DFT results

## NiAg$_{4}$Al$_{5}$ (space group P3m1), -3% biaxial strain parallel to (0001)
PBEsol results
cell volume per atom: 15.0 Å^3/atom

## W$_{2}$VSnS$_{8}$ (space group Imm2), -1.5% biaxial strain parallel to (010)
rVV10 results
cell volume per atom: 19.2 Å^3/atom

## CaCu$_{4}$In (space group F$\bar{4}$3m), at 4 gigapascals
PBEsol results
cell volume per atom: 14.7 Å^3/atom

## MoCu$_{3}$ (space group Pmmn)
PBEsol results
cell volume per atom: 12.5 Å^3/atom

## ordered Ta$_{0.25}$Nb$_{1.75}$N (space group P3m1)
PBEsol results
cell volume per atom: 13.4 Å^3/atom

## Na2AgRhCl6 (space group Fm-3m)
HSE06 results
cell volume per atom: 24.6 Å^3/atom

## V4Co5P5 (space group I-4)
PBEsol results
cell volume per atom: 13.0 Å^3/atom

## Ta$_{3}$Re$_{4}$Si (space group Pmmm)
PET-OMat-S (machine-learned potential) results
cell volume per atom: 15.8 Å^3/atom

## C$_{28}$H$_{12}$F$_{4}$N$_{4}$O$_{2}$S$_{2}$ (space group P$\bar{1}$), at 1 gigapascals
r²SCAN+D3(BJ) results
remark: doubtful: the cell isn't fully relaxed
cell volume per atom: 10.3 Å^3/atom
experiment: C28H12F4N4O2S2 (P-1) at ambient pressure: volume = 11.58 Å³/atom (298 K, diffraction)

## NiAg$_{4}$ (space group Immm)
HSE12 results
cell volume per atom: 16.2 Å^3/atom

## Ti4MoCu3 (space group P4/mmm)
EAM (force field) results
cell volume per atom: 15.2 Å^3/atom

## Hg$_{5}$Zn$_{2}$Se$_{3}$Te$_{4}$ (space group R3m)
PBEsol results
cell volume per atom: 30.2 Å^3/atom